Relaxed structures from a DFT study of Ag on B's site in BP (F-43m)

They can include metastable forms and reference structures, such as a clean host or a free molecule. Learned potentials proposed many of the starting structures, and made any amorphous part.

A periodic cell (AgB26P27, charge -2), relaxed in r2SCAN with forces of up to 0.12 eV/Å left:
54
Lattice="-6.8043 0 6.8043 0 6.8043 6.8043 -6.8043 6.8043 0" pbc="T T T"
B -6.812 4.515 2.298
B -9.089 6.796 2.301
B -4.518 6.816 2.3
P -3.401 3.403 3.395
P -5.672 5.673 3.39
P -7.934 7.939 3.39
B -9.071 4.537 4.546
B -4.535 4.542 4.543
B -6.803 6.806 4.543
B -9.072 9.07 4.543
B -4.536 9.074 4.545
P -5.669 3.397 5.665
P -7.939 5.671 5.671
P -3.387 5.671 5.665
P -10.22 7.939 5.666
P -5.668 7.94 5.671
P -7.938 10.214 5.665
B -6.801 4.537 6.813
B -9.077 6.807 6.812
B -4.529 6.804 6.812
B -11.318 9.104 6.828
B -6.806 9.075 6.812
B -9.096 11.309 6.827
P -7.934 3.39 7.934
P -10.223 5.674 7.935
P -5.666 5.671 7.943
P -7.941 7.941 7.942
P -3.384 7.937 7.935
P -10.207 10.207 7.907
P -5.673 10.22 7.934
P -12.352 8.07 8.083
P -8.066 12.339 8.087
B -9.065 4.544 9.072
B -6.804 6.805 9.085
B -13.598 9.096 9.102
B -9.076 9.075 9.083
B -4.542 9.066 9.072
B -11.335 11.341 9.083
P -7.938 5.671 10.218
P -10.208 7.917 10.205
P -5.67 7.94 10.219
P -12.494 10.208 10.204
P -7.917 10.208 10.204
P -10.203 12.499 10.206
B -9.097 6.835 11.32
B -6.827 9.107 11.323
B -13.584 11.309 11.323
B -11.313 13.58 11.32
P -8.104 8.119 12.317
P -12.307 12.297 12.318
P -10.205 10.207 12.487
Ag -6.808 6.801 13.538
B -9.092 9.099 13.599
B -11.318 11.316 13.599

A periodic cell (AgB26P27), relaxed in r2SCAN with forces of up to 0.11 eV/Å left:
54
Lattice="-6.8043 0 6.8043 0 6.8043 6.8043 -6.8043 6.8043 0" pbc="T T T"
B -4.535 2.266 2.27
B -6.788 4.521 2.302
B -9.079 6.817 2.299
B -4.527 6.794 2.299
B -6.819 9.091 2.303
P -3.401 3.403 3.404
P -5.668 5.671 3.426
P -7.939 7.94 3.425
B -9.074 4.535 4.545
B -4.534 9.075 4.544
B -4.53 4.532 4.558
B -6.804 6.805 4.557
B -9.077 9.078 4.558
P -5.685 3.4 5.669
P -7.942 5.669 5.675
P -3.395 5.685 5.67
P -10.213 7.925 5.671
P -5.665 7.942 5.675
P -7.922 10.211 5.669
B -4.558 2.252 6.792
B -6.808 4.536 6.815
B -2.246 4.554 6.793
B -9.077 6.801 6.815
B -4.531 6.81 6.815
B -6.8 9.074 6.814
P -7.943 3.398 7.933
P -10.218 5.666 7.932
P -5.671 5.675 7.935
P -7.936 7.936 7.935
P -3.389 7.944 7.931
P -5.664 10.213 7.932
P -10.206 10.207 7.957
P -12.385 8.044 8.129
P -8.027 12.372 8.128
B -9.072 4.54 9.075
B -4.543 4.543 9.078
B -6.804 6.805 9.078
B -9.065 9.067 9.078
P -7.938 5.67 10.203
P -10.207 7.932 10.207
P -5.669 7.94 10.203
P -12.484 10.204 10.207
P -7.929 10.212 10.206
P -10.204 12.483 10.207
B -9.104 6.813 11.301
B -4.503 6.798 11.3
B -6.813 9.11 11.299
B -13.599 11.306 11.299
P -8.127 8.142 12.297
P -12.285 12.273 12.297
P -10.206 10.207 12.492
Ag -6.802 6.807 13.491
B -9.097 9.105 13.599
B -11.314 11.31 13.6

A periodic cell (AgB26P27, atomic moments summing to 1.3 μB), relaxed in r2SCAN with forces of up to 0.11 eV/Å left:
54
Lattice="-6.8043 0 6.8043 0 6.8043 6.8043 -6.8043 6.8043 0" pbc="T T T"
B -2.31 2.314 0.02
B -4.493 4.492 0.02
B -2.279 0.009 2.284
B -4.542 2.262 2.287
B -0.007 2.284 2.284
B -6.796 4.522 2.284
B -2.261 4.545 2.287
B -4.524 6.798 2.284
P -3.401 3.403 3.405
P -5.674 5.675 3.399
P -7.933 7.936 3.399
B -6.818 2.305 4.523
B -9.069 4.54 4.546
B -4.539 4.541 4.542
B -11.308 6.793 4.523
B -6.804 6.805 4.543
B -2.299 6.818 4.523
B -9.069 9.07 4.542
B -4.538 9.071 4.545
B -6.789 11.305 4.523
P -5.677 3.411 5.668
P -7.937 5.674 5.671
P -3.407 5.678 5.669
P -10.201 7.933 5.669
P -5.671 7.938 5.671
P -7.93 10.199 5.668
B -4.516 2.292 6.794
B -6.805 4.543 6.815
B -2.286 4.514 6.793
B -9.069 6.804 6.815
B -4.539 6.807 6.815
B -6.803 9.068 6.815
P -7.94 3.41 7.938
P -10.202 5.669 7.939
P -5.671 5.675 7.944
P -7.936 7.936 7.944
P -3.406 7.942 7.939
P -10.206 10.208 7.933
P -5.667 10.2 7.938
P -12.348 8.073 8.077
P -8.064 12.342 8.077
B -6.804 6.805 9.088
B -9.07 9.073 9.079
B -11.341 11.342 9.079
P -7.93 5.677 10.224
P -10.212 7.933 10.202
P -5.677 7.934 10.224
P -12.482 10.2 10.2
P -7.93 10.215 10.2
P -10.199 12.482 10.202
P -8.156 8.166 12.327
P -12.256 12.248 12.327
P -10.206 10.207 12.482
Ag -6.804 6.805 13.461

A periodic cell (AgB26P27, charge +2), relaxed in r2SCAN with forces of up to 0.21 eV/Å left:
54
Lattice="-6.8043 0 6.8043 0 6.8043 6.8043 -6.8043 6.8043 0" pbc="T T T"
B -2.326 2.328 0.054
B -4.476 4.479 0.054
B -2.272 0.027 2.263
B -4.546 2.262 2.306
B -0.019 2.275 2.265
B -6.784 4.531 2.264
B -2.258 4.546 2.306
B -4.531 6.78 2.263
P -3.401 3.403 3.416
P -5.677 5.678 3.405
P -7.93 7.933 3.406
B -6.815 2.305 4.53
B -9.066 4.542 4.543
B -4.543 4.542 4.537
B -11.31 6.806 4.534
B -6.804 6.805 4.539
B -2.298 6.803 4.533
B -9.065 9.069 4.537
B -4.541 9.068 4.543
B -6.794 11.306 4.53
P -5.684 3.425 5.67
P -7.933 5.677 5.671
P -3.425 5.683 5.67
P -10.183 7.928 5.67
P -5.674 7.934 5.671
P -7.922 10.185 5.669
B -4.522 2.283 6.757
B -6.808 4.55 6.816
B -2.28 4.523 6.757
B -9.062 6.801 6.816
B -4.546 6.81 6.816
B -6.799 9.062 6.816
P -7.942 3.43 7.946
P -10.178 5.664 7.945
P -5.677 5.68 7.944
P -7.93 7.931 7.943
P -3.429 7.947 7.946
P -5.665 10.182 7.945
P -10.205 10.209 7.957
P -12.333 8.083 8.076
P -8.077 12.333 8.074
B -4.541 4.541 9.071
B -6.804 6.806 9.091
B -9.066 9.07 9.071
P -7.92 5.683 10.23
P -5.687 7.928 10.23
P -10.212 7.952 10.202
P -12.467 10.193 10.197
P -7.943 10.221 10.197
P -10.2 12.463 10.203
P -8.203 8.212 12.347
P -12.21 12.202 12.346
P -10.205 10.207 12.474
Ag -6.806 6.804 13.39

A periodic cell (AgB26P27, charge +2, atomic moments summing to 1.3 μB), relaxed in r2SCAN:
54
Lattice="-6.8043 0 6.8043 0 6.8043 6.8043 -6.8043 6.8043 0" pbc="T T T"
B -2.29 2.297 0.009
B -4.513 4.51 0.009
B -2.287 0.027 2.293
B -4.532 2.271 2.27
B -0.022 2.295 2.296
B -6.781 4.512 2.296
B -2.271 4.536 2.271
B -4.516 6.78 2.293
P -3.402 3.403 3.403
P -5.675 5.674 3.419
P -7.932 7.937 3.419
B -4.518 0.021 4.513
B -6.782 2.29 4.513
B -9.072 4.535 4.549
B -4.533 4.537 4.541
B -0.021 4.517 4.513
B -6.804 6.806 4.547
B -2.285 6.785 4.513
B -9.074 9.074 4.541
B -4.535 9.076 4.548
P -5.678 3.417 5.67
P -7.937 5.673 5.672
P -3.414 5.681 5.67
P -10.194 7.93 5.67
P -5.67 7.938 5.672
P -7.93 10.194 5.67
B -4.53 2.276 6.77
B -6.806 4.543 6.809
B -2.273 4.53 6.77
B -9.07 6.801 6.809
B -4.537 6.81 6.809
B -6.802 9.068 6.809
P -7.938 3.414 7.93
P -10.2 5.669 7.929
P -5.673 5.678 7.932
P -7.934 7.933 7.931
P -3.407 7.942 7.929
P -5.67 10.197 7.93
P -10.206 10.208 7.968
P -12.318 8.104 8.133
P -8.093 12.311 8.133
B -4.547 4.548 9.075
B -6.804 6.805 9.07
B -9.061 9.063 9.075
P -7.935 5.673 10.19
P -10.203 7.949 10.212
P -5.672 7.937 10.19
P -12.467 10.212 10.213
P -7.944 10.203 10.213
P -10.208 12.465 10.212
P -8.134 8.145 12.29
P -12.278 12.27 12.29
P -10.206 10.207 12.485
Ag -6.803 6.806 13.565

A periodic cell (AgB26P27, charge -1, atomic moments summing to 0.7 μB), relaxed in r2SCAN with forces of up to 0.11 eV/Å left:
54
Lattice="-6.8043 0 6.8043 0 6.8043 6.8043 -6.8043 6.8043 0" pbc="T T T"
B -4.534 2.27 2.268
B -6.796 4.527 2.3
B -9.079 6.812 2.299
B -4.518 6.809 2.301
B -6.803 9.099 2.301
P -3.397 3.409 3.399
P -5.666 5.678 3.407
P -7.933 7.945 3.406
B -6.815 2.311 4.505
B -9.067 4.543 4.545
B -4.53 4.542 4.55
B -6.8 6.812 4.549
B -9.069 9.08 4.549
P -5.672 3.405 5.667
P -7.935 5.677 5.672
P -3.388 5.683 5.667
P -10.211 7.939 5.667
P -5.663 7.946 5.671
P -7.926 10.219 5.667
B -9.091 2.304 6.796
B -4.526 2.286 6.81
B -11.311 4.515 6.796
B -6.8 4.543 6.813
B -9.073 6.81 6.813
B -4.526 6.812 6.812
B -6.798 9.081 6.813
B -9.07 11.34 6.81
P -7.933 3.4 7.932
P -10.215 5.677 7.933
P -5.665 5.678 7.938
P -7.934 7.944 7.937
P -3.383 7.946 7.932
P -10.2 10.215 7.932
P -5.665 10.223 7.932
P -12.362 8.064 8.106
P -8.034 12.37 8.098
B -9.064 4.548 9.072
B -6.799 6.812 9.08
B -9.065 9.077 9.081
B -11.337 11.35 9.081
P -7.934 5.677 10.21
P -10.205 7.929 10.203
P -5.665 7.946 10.21
P -12.486 10.21 10.203
P -7.917 10.218 10.202
P -10.197 12.497 10.203
B -9.099 6.829 11.309
B -11.335 9.08 11.349
B -13.588 11.313 11.309
B -11.303 13.599 11.308
P -8.118 8.14 12.299
P -12.285 12.286 12.298
P -10.201 10.214 12.489
Ag -6.792 6.817 13.492

A periodic cell (AgB26P27, charge +1, atomic moments summing to 0.6 μB), relaxed in r2SCAN with forces of up to 0.12 eV/Å left:
54
Lattice="-6.8043 0 6.8043 0 6.8043 6.8043 -6.8043 6.8043 0" pbc="T T T"
B -2.31 2.314 0.018
B -4.493 4.492 0.018
B -2.276 0.018 2.281
B -4.539 2.264 2.285
B -0.015 2.282 2.283
B -6.788 4.525 2.283
B -2.264 4.542 2.285
B -4.527 6.789 2.281
P -3.401 3.403 3.408
P -5.673 5.675 3.413
P -7.934 7.936 3.413
B -6.812 2.305 4.511
B -9.069 4.539 4.545
B -4.537 4.538 4.546
B -11.31 6.804 4.514
B -6.804 6.805 4.546
B -2.298 6.807 4.514
B -9.07 9.073 4.546
B -4.538 9.072 4.545
B -6.795 11.306 4.511
P -5.684 3.412 5.669
P -7.937 5.674 5.672
P -3.408 5.684 5.67
P -10.199 7.927 5.67
P -5.67 7.937 5.672
P -7.923 10.199 5.668
B -4.538 2.27 6.775
B -6.807 4.543 6.814
B -2.265 4.536 6.775
B -9.069 6.801 6.815
B -4.538 6.809 6.815
B -6.8 9.068 6.814
P -7.942 3.412 7.937
P -10.2 5.666 7.937
P -5.675 5.678 7.939
P -7.932 7.933 7.939
P -3.407 7.945 7.937
P -5.665 10.199 7.937
P -10.206 10.208 7.961
P -12.353 8.069 8.104
P -8.059 12.346 8.104
B -4.544 4.544 9.075
B -6.804 6.806 9.086
B -9.063 9.067 9.075
P -7.931 5.675 10.216
P -10.208 7.943 10.208
P -5.676 7.936 10.216
P -12.475 10.2 10.204
P -7.937 10.215 10.204
P -10.204 12.472 10.208
P -8.159 8.173 12.321
P -12.252 12.242 12.321
P -10.206 10.207 12.484
Ag -6.803 6.806 13.463

A periodic cell (AgB63P64), relaxed in r2SCAN:
128
Lattice="-9.0723 0 9.0723 0 9.0723 9.0723 -9.0723 9.0723 0" pbc="T T T"
B -4.543 4.538 0.003
B -2.244 0.012 2.258
B -9.057 6.756 2.309
B -4.543 6.806 2.266
B -6.763 9.087 2.325
P -3.4 3.4 3.4
P -5.671 5.669 3.403
P -7.93 7.941 3.413
P -10.191 10.215 3.407
B -4.534 0.01 4.536
B -9.068 4.543 4.529
B -4.538 4.529 4.537
B -0.006 4.538 4.543
B -11.333 6.803 4.539
B -6.801 6.802 4.543
B -2.272 6.804 4.532
B -9.069 9.07 4.542
B -11.342 11.333 4.537
B -6.803 11.342 4.541
P -5.676 3.399 5.674
P -7.937 5.673 5.673
P -3.403 5.669 5.669
P -10.205 7.941 5.674
P -5.665 7.944 5.672
P -12.476 10.206 5.677
P -7.935 10.207 5.673
P -10.207 12.468 5.67
B -0.008 6.739 6.747
B -11.342 4.546 6.801
B -6.806 4.537 6.809
B -13.611 6.802 6.811
B -9.071 6.805 6.808
B -4.53 6.805 6.807
B -11.342 9.069 6.808
B -6.802 9.071 6.807
B -13.621 11.33 6.81
B -9.073 11.333 6.806
B -11.349 13.593 6.802
B -6.805 13.601 6.802
P -7.945 3.407 7.939
P -10.208 5.676 7.938
P -5.668 5.674 7.938
P -12.479 7.94 7.941
P -7.937 7.94 7.939
P -3.393 7.949 7.932
P -10.207 10.205 7.94
P -5.667 10.207 7.936
P -12.482 12.467 7.94
P -7.936 12.465 7.936
P -10.208 14.715 7.93
P -14.76 10.204 7.957
Ag -9.034 0.079 9.046
B -6.774 2.317 9.088
B -9.074 4.542 9.074
B -4.527 4.543 9.069
B -11.342 6.805 9.074
B -6.803 6.805 9.073
B -13.616 9.068 9.077
B -9.073 9.069 9.074
B -4.53 9.071 9.069
B -11.345 11.333 9.074
B -6.802 11.333 9.073
B -9.072 13.591 9.072
B -11.348 15.847 9.063
B -6.78 15.826 9.073
P -10.206 3.408 10.206
P -12.478 5.675 10.206
P -7.938 5.676 10.207
P -14.756 7.944 10.208
P -10.209 7.94 10.207
P -5.667 7.942 10.202
P -12.48 10.206 10.209
P -7.938 10.204 10.206
P -3.39 10.21 10.188
P -14.724 12.503 10.208
P -10.209 12.466 10.207
P -5.666 12.466 10.205
P -12.484 14.725 10.205
P -7.933 14.714 10.209
P -10.291 16.822 10.335
P -16.846 10.39 10.428
B -11.341 4.538 11.338
B -6.804 4.547 11.345
B -9.075 6.804 11.34
B -4.531 6.806 11.334
B -11.344 9.07 11.341
B -6.803 9.069 11.339
B -13.611 11.341 11.343
B -9.072 11.334 11.341
B -4.527 11.331 11.338
B -11.338 13.604 11.341
B -6.799 13.592 11.345
B -18.131 11.414 11.406
P -10.21 5.673 12.473
P -12.482 7.943 12.474
P -7.941 7.939 12.471
P -14.72 10.201 12.503
P -10.211 10.207 12.473
P -5.671 10.207 12.471
P -17.015 12.512 12.509
P -12.476 12.473 12.473
P -7.939 12.469 12.476
P -14.739 14.747 12.473
P -10.201 14.718 12.496
P -12.473 17.001 12.479
B -6.81 6.8 13.604
B -13.609 9.082 13.61
B -9.077 9.069 13.605
B -11.342 11.343 13.605
B -6.807 11.331 13.612
B -13.608 13.61 13.609
P -10.214 7.94 14.737
P -12.498 10.201 14.715
P -7.958 10.211 14.743
P -14.742 12.471 14.744
P -10.205 12.511 14.711
P -17.017 14.709 14.713
P -12.476 14.747 14.743
P -14.743 16.999 14.737
B -11.384 9.091 15.823
B -9.09 11.406 15.82
B -6.823 9.076 15.881
B -13.607 11.341 15.875
P -10.388 10.389 16.812
P -16.907 16.778 16.866
P -12.497 12.505 17.012
P -14.725 14.715 17.014
B -11.381 11.396 18.125

A periodic cell (AgB63P64, charge +2), relaxed in r2SCAN with forces of up to 0.22 eV/Å left:
128
Lattice="-9.0723 0 9.0723 0 9.0723 9.0723 -9.0723 9.0723 0" pbc="T T T"
B -4.543 4.542 0.008
B -2.291 0.028 2.29
B -6.803 4.537 2.268
B -2.264 4.518 2.262
B -9.06 6.798 2.291
B -4.524 6.791 2.271
B -9.065 11.356 2.308
B -6.712 9.053 2.358
P -3.401 3.395 3.398
P -5.667 5.667 3.402
P -7.926 7.936 3.43
P -10.199 10.205 3.423
B -4.537 0.026 4.534
B -9.065 4.541 4.528
B -4.536 4.528 4.534
B -0.01 4.541 4.541
B -11.336 6.81 4.542
B -6.799 6.79 4.548
B -2.273 6.79 4.522
B -9.066 9.068 4.548
B -4.534 9.062 4.536
B -11.34 11.342 4.541
B -6.799 11.337 4.548
P -5.672 3.395 5.668
P -7.94 5.662 5.676
P -3.405 5.666 5.666
P -10.202 7.938 5.68
P -5.671 7.937 5.671
P -12.469 10.208 5.674
P -7.937 10.207 5.68
P -10.205 12.476 5.673
B -2.356 9.059 6.711
B -6.783 0.029 6.776
B -6.808 4.518 6.807
B -2.269 4.537 6.801
B -13.603 6.81 6.806
B -9.069 6.797 6.807
B -4.546 6.791 6.799
B -11.337 9.071 6.807
B -6.806 9.066 6.806
B -13.604 11.341 6.803
B -9.073 11.341 6.806
B -4.548 11.337 6.798
B -6.809 13.614 6.807
P -7.951 3.384 7.944
P -10.205 5.666 7.938
P -5.679 5.663 7.936
P -12.465 7.937 7.941
P -7.941 7.936 7.939
P -3.427 7.939 7.924
P -14.723 10.204 7.943
P -10.204 10.206 7.939
P -5.68 10.207 7.934
P -12.471 12.474 7.937
P -7.94 12.473 7.939
P -10.205 14.738 7.939
Ag -9.079 0.165 9.069
B -9.072 4.526 9.07
B -4.53 4.54 9.058
B -15.859 6.803 9.083
B -11.337 6.796 9.072
B -6.808 6.798 9.069
B -2.285 6.804 9.055
B -13.597 9.068 9.075
B -9.072 9.07 9.071
B -4.547 9.069 9.065
B -11.337 11.341 9.07
B -6.806 11.342 9.071
B -15.839 11.352 9.075
B -2.31 11.359 9.059
B -9.072 13.611 9.071
P -10.197 3.384 10.192
P -12.467 5.662 10.204
P -7.94 5.665 10.201
P -14.716 7.937 10.216
P -10.205 7.935 10.201
P -5.68 7.939 10.199
P -12.466 10.207 10.205
P -7.941 10.207 10.2
P -3.421 10.207 10.194
P -14.714 12.493 10.221
P -10.206 12.474 10.202
P -5.674 12.476 10.202
P -12.495 14.728 10.216
P -7.941 14.737 10.202
P -10.358 16.862 10.366
P -16.759 10.325 10.461
B -6.803 4.539 11.341
B -9.074 6.797 11.334
B -4.543 6.811 11.335
B -11.338 9.066 11.335
B -6.808 9.072 11.334
B -13.596 11.336 11.344
B -9.072 11.341 11.335
B -4.541 11.342 11.337
B -11.335 13.614 11.336
P -10.206 5.662 12.463
P -12.472 7.937 12.469
P -7.943 7.938 12.46
P -14.692 10.205 12.524
P -10.209 10.207 12.46
P -5.677 10.209 12.464
P -16.996 12.496 12.505
P -12.472 12.479 12.471
P -7.942 12.476 12.467
P -14.743 14.743 12.472
P -10.212 14.728 12.494
P -12.496 16.996 12.495
B -6.808 6.81 13.598
B -9.078 9.068 13.591
B -11.345 11.338 13.594
B -6.805 11.343 13.599
B -13.608 13.614 13.607
P -10.22 7.939 14.711
P -12.521 10.207 14.692
P -7.947 10.208 14.716
P -14.744 12.48 14.743
P -10.218 12.497 14.707
P -17.001 14.729 14.72
P -12.474 14.743 14.741
P -14.721 16.995 14.717
B -9.085 11.363 15.825
B -9.089 6.803 15.853
B -11.341 13.612 15.872
P -10.447 10.328 16.758
P -16.86 16.869 16.854
P -12.504 12.495 16.994
P -14.724 14.73 16.999

A periodic cell (AgB63P64, charge -1, atomic moments summing to 0.6 μB), relaxed in r2SCAN:
128
Lattice="-9.0723 0 9.0723 0 9.0723 9.0723 -9.0723 9.0723 0" pbc="T T T"
B -4.537 6.806 2.267
P -3.4 3.401 3.401
P -5.671 5.672 3.402
P -7.936 7.942 3.401
P -10.198 10.21 3.399
B -4.534 0.001 4.536
B -4.537 4.532 4.538
B -11.337 6.801 4.537
B -6.806 6.805 4.539
B -2.267 6.806 4.537
B -9.071 9.07 4.537
B -11.338 11.334 4.536
B -6.803 11.339 4.538
B -9.07 13.608 4.542
P -5.674 3.401 5.674
P -7.939 5.671 5.67
P -3.402 5.671 5.671
P -10.206 7.939 5.671
P -5.668 7.944 5.669
P -12.475 10.207 5.672
P -7.937 10.207 5.67
P -10.205 12.473 5.669
B -11.342 4.54 6.803
B -6.808 4.535 6.809
B -13.608 6.8 6.807
B -9.072 6.803 6.806
B -4.536 6.805 6.807
B -11.341 9.069 6.806
B -6.804 9.071 6.805
B -13.614 11.332 6.81
B -9.073 11.335 6.805
B -4.537 11.34 6.803
B -11.342 13.599 6.805
B -6.803 13.603 6.804
B -9.068 15.822 6.762
P -7.942 3.401 7.941
P -10.207 5.672 7.939
P -5.668 5.671 7.939
P -12.476 7.938 7.94
P -7.937 7.939 7.938
P -3.398 7.944 7.935
P -14.752 10.206 7.949
P -10.207 10.206 7.939
P -5.67 10.208 7.937
P -12.478 12.473 7.94
P -7.937 12.471 7.937
P -10.207 14.732 7.935
Ag -9.054 0.07 9.053
B -9.073 4.537 9.074
B -11.341 6.803 9.074
B -6.804 6.802 9.073
B -13.61 9.069 9.076
B -9.072 9.069 9.074
B -4.536 9.07 9.072
B -11.341 11.335 9.073
B -6.803 11.336 9.074
B -15.834 11.389 9.093
B -13.602 13.611 9.075
B -9.072 13.599 9.073
B -4.54 13.609 9.071
B -11.371 15.836 9.074
B -6.765 15.824 9.068
P -10.206 3.402 10.206
P -12.477 5.672 10.207
P -7.938 5.672 10.208
P -14.75 7.942 10.208
P -10.207 7.939 10.207
P -5.67 7.939 10.206
P -12.476 10.207 10.209
P -7.938 10.206 10.207
P -3.396 10.21 10.197
P -14.719 12.502 10.201
P -10.208 12.472 10.208
P -5.668 12.473 10.206
P -12.491 14.724 10.199
P -7.935 14.732 10.207
P -10.328 16.836 10.334
P -16.832 10.383 10.402
B -11.338 4.536 11.339
B -9.073 6.803 11.341
B -11.341 9.07 11.342
B -6.805 9.069 11.341
B -13.608 11.34 11.344
B -9.072 11.336 11.342
B -4.533 11.334 11.339
B -15.874 13.612 11.344
B -11.34 13.605 11.342
B -6.803 13.599 11.343
B -13.607 15.874 11.338
B -15.832 9.086 11.389
B -18.127 11.394 11.392
B -9.072 15.834 11.375
B -11.349 18.14 11.351
P -10.207 5.671 12.477
P -12.478 7.943 12.478
P -7.939 7.938 12.475
P -14.72 10.198 12.499
P -10.209 10.208 12.476
P -5.671 10.207 12.475
P -17.018 12.503 12.501
P -12.474 12.473 12.474
P -7.94 12.474 12.478
P -14.742 14.745 12.474
P -10.198 14.723 12.492
P -12.483 17.012 12.483
B -13.609 9.083 13.61
B -9.075 9.069 13.61
B -11.342 11.341 13.609
B -6.809 11.333 13.614
B -13.608 13.607 13.61
B -9.075 13.612 13.603
B -15.878 15.872 13.608
P -10.209 7.941 14.748
P -12.498 10.199 14.719
P -14.744 12.472 14.743
P -10.201 12.503 14.718
P -17.02 14.717 14.72
P -12.474 14.745 14.742
P -14.731 17.011 14.731
P -7.95 10.207 14.751
B -11.387 9.088 15.831
B -9.093 11.39 15.832
B -15.864 18.134 15.862
P -10.399 10.386 16.826
P -16.877 16.809 16.873
P -12.499 12.503 17.017
P -14.721 14.718 17.019
B -11.389 11.392 18.126

A periodic cell (AgB63P64, charge +1, atomic moments summing to 0.6 μB), relaxed in r2SCAN with forces of up to 0.11 eV/Å left:
128
Lattice="-9.0723 0 9.0723 0 9.0723 9.0723 -9.0723 9.0723 0" pbc="T T T"
B -4.544 4.541 0.003
B -6.769 6.769 0.006
B -2.27 0.023 2.269
B -2.264 4.529 2.263
B -9.058 6.778 2.293
B -4.531 6.798 2.269
B -6.738 9.067 2.332
P -3.4 3.398 3.397
P -5.669 5.668 3.401
P -7.93 7.939 3.415
P -10.195 10.208 3.409
B -4.534 0.019 4.532
B -9.067 4.544 4.525
B -4.536 4.529 4.535
B -0.009 4.537 4.539
B -11.334 6.805 4.537
B -6.801 6.798 4.541
B -2.269 6.799 4.532
B -9.068 9.069 4.541
B -4.539 9.071 4.532
B -11.339 11.337 4.535
B -6.801 11.339 4.539
P -5.674 3.398 5.671
P -7.939 5.67 5.671
P -3.403 5.668 5.668
P -10.203 7.939 5.673
P -5.67 7.94 5.67
P -12.47 10.207 5.673
P -7.936 10.207 5.672
P -10.206 12.47 5.67
B -6.797 0.019 6.795
B -11.343 4.542 6.799
B -6.808 4.529 6.806
B -2.271 4.529 6.801
B -13.604 6.804 6.806
B -9.071 6.802 6.806
B -4.539 6.799 6.802
B -0.009 6.776 6.774
B -11.338 9.07 6.805
B -6.805 9.069 6.804
B -13.609 11.337 6.804
B -9.072 11.336 6.804
B -4.542 11.34 6.798
B -6.805 13.606 6.803
P -7.949 3.398 7.938
P -10.207 5.671 7.936
P -5.674 5.67 7.935
P -12.47 7.938 7.939
P -7.939 7.939 7.937
P -3.412 7.946 7.926
P -14.736 10.205 7.947
P -10.205 10.206 7.939
P -5.674 10.208 7.933
P -12.474 12.47 7.937
P -7.937 12.469 7.935
P -10.204 14.726 7.935
Ag -9.069 0.106 9.046
B -9.073 4.536 9.071
B -4.53 4.54 9.061
B -11.338 6.802 9.072
B -6.806 6.801 9.07
B -2.286 6.787 9.056
B -13.602 9.068 9.075
B -9.072 9.069 9.071
B -4.541 9.07 9.066
B -11.34 11.336 9.072
B -6.805 11.336 9.07
B -15.841 11.372 9.074
B -9.071 13.599 9.071
P -10.204 3.397 10.195
P -12.47 5.67 10.205
P -7.94 5.672 10.204
P -14.729 7.937 10.211
P -10.206 7.938 10.204
P -5.675 7.941 10.2
P -12.471 10.206 10.207
P -7.94 10.206 10.203
P -3.408 10.211 10.188
P -14.719 12.497 10.211
P -10.206 12.469 10.205
P -5.672 12.47 10.203
P -12.492 14.725 10.208
P -7.935 14.724 10.204
P -10.334 16.838 10.35
P -16.797 10.352 10.428
B -6.803 4.542 11.34
B -9.075 6.802 11.338
B -4.54 6.806 11.333
B -11.34 9.068 11.339
B -6.807 9.07 11.337
B -13.604 11.338 11.341
B -9.072 11.336 11.339
B -4.535 11.336 11.337
B -11.338 13.608 11.337
B -6.801 13.6 11.341
B -18.138 11.376 11.379
P -10.209 5.67 12.469
P -12.475 7.939 12.473
P -7.942 7.939 12.468
P -14.709 10.202 12.507
P -10.21 10.207 12.469
P -5.675 10.208 12.467
P -17.006 12.499 12.498
P -12.474 12.475 12.471
P -7.94 12.472 12.472
P -14.742 14.744 12.472
P -10.207 14.724 12.491
P -12.486 16.996 12.484
B -6.809 6.804 13.602
B -9.077 9.069 13.602
B -11.344 11.341 13.6
B -6.807 11.336 13.609
B -13.608 13.612 13.606
P -10.215 7.944 14.732
P -12.512 10.202 14.702
P -7.954 10.209 14.736
P -14.743 12.474 14.741
P -10.21 12.504 14.709
P -17.009 14.72 14.718
P -12.473 14.744 14.741
P -14.73 16.996 14.726
B -11.41 9.078 15.805
B -9.088 11.387 15.824
P -10.433 10.375 16.79
P -16.858 16.818 16.873
P -12.505 12.504 17.005
P -14.721 14.719 17.008
B -11.393 11.39 18.125
